First-principles data

MgZn4O8 in F-43m / SCAN / calculated band gap 0.00 eV
Fe2AlB2 MAB phase / PBEsol / density 5.983 g/cm³ / mean distance to the nearest neighbour 1.996 Å / lattice constant a 2.895 Å / lattice constant b 11.00 Å / lattice constant c 2.795 Å / mean distance from the Fe site to its 6 nearest neighbours 2.126 Å [measured: a = 2.923, b = 11.027, c = 2.865 Å (powder XRD, on the paper's own axes)]